First-principles data

With DFT (r2SCAN), we obtain for Al9Co4Mn5 in C2/m, #12 (no spin) an energy of formation of -0.1 eV per atom.
Calculations on PrCo2As2 in I4/mmm with DFT (r2SCAN) yield an energy of formation of -0.7 eV per atom.
Calculations on the (210) surface of Y6Bi17TiO36 in P1 with DFT (r2SCAN) yield a surface energy of 0.4 J/m².
Calculations on Li4Rh8SbTe3 in Pm-3m with r2SCAN+rVV10 yield an energy of formation of -0.4 eV per atom.
Calculations on ordered Cd0.5Zn0.5O in R-3m, #166 with DFT (r2SCAN) yield a volume of 15 Å³ per atom.
With RPBE, we obtain for the (010) face of Hf5Sn2 in Cmcm, #63 an adsorption energy of H by RPBE of 0.08 eV.
Calculations on CaZnSi3O8 in P-1 with hybrid DFT (HSE06) yield a volume of 13 Å³ per atom. Experiment gives it a volume of 12.99 Å³/atom (293 K, diffraction).
With vdW-DF3-opt2, we obtain for GaAsTe in Pnma an energy of formation of -0.2 eV per atom.
Calculations on the (100) face of sulvanite-type copper tantalum telluride with HSE06, as a correction to r2SCAN yield an electron affinity by HSE06 of 2.98 eV and an ionisation energy by HSE06 at the most stable face of 4.84 eV.
With DFT (r2SCAN), we obtain for BiNa3O4 in P2/c, #13 an energy of formation of -1.5 eV per atom. In the lab, BiNa3O4 (P2/c) shows a formation enthalpy of -288 kcal/mol (298 K).
Calculations on dinickel boride in I4/mcm, #140 with RPBE (remark: on (211)) yield a double layer's capacitance in RPBE of 14.8 μF/cm² and a potential of zero charge in RPBE of 0.27 V.
Calculations on BaSiF6 in R-3m with hybrid DFT (HSE06) yield a calculated band gap of 10.0 eV.